## KGaPo2 (I4/mcm, no. 140)
PET-MAD-S 1.6 (machine-learned potential) results
volume: 34.4 Å³ per atom

## rock-salt germanium selenide (Fm-3m, no. 225)
DFT (LDA) results
volume: 21.0 Å³ per atom
experimental value: GeSe (Pnma): volume = 22.91 Å³/atom (diffraction)

## pseudocubic Si3P4 (P-43m), -1.5% biaxial strain in the (110) plane
DFT (r2SCAN) results
volume: 18.2 Å³ per atom

## YRh (P2_1/m, no. 11)
MACE-MPA-0 (machine-learned potential) results
volume: 21.7 Å³ per atom
experimental value: YRh (Pm-3m): volume = 19.77 Å³/atom (diffraction)

## Mg2RuGa3 (R-3m), -2% biaxial strain in the (0001) plane
MS-PBEl results
volume: 16.0 Å³ per atom

## Ba4N2HBr (R-3m, no. 166)
MACE-MPA-0 (machine-learned potential) results
volume: 27.4 Å³ per atom

## Ca2PdRh (Fm-3m, no. 225)
hybrid DFT (HSE06) results
volume: 20.7 Å³ per atom

## Ca2AgY (P4mm, no. 99)
PET-OMAD-S (machine-learned potential) results
volume: 30.7 Å³ per atom

## AlGa3P3As (R3m)
HISS results
volume: 20.7 Å³ per atom

## NaInZrF6 (P312, no. 149)
MS-B86bl results
volume: 20.4 Å³ per atom

## MgHgZn2S4 (I-42m, no. 121)
WC results
volume: 21.5 Å³ per atom

## Re3Si4 (I4/mmm, no. 139), at a pressure of 8 GPa
PET-MAD-S 1.6 (machine-learned potential) results
volume: 12.7 Å³ per atom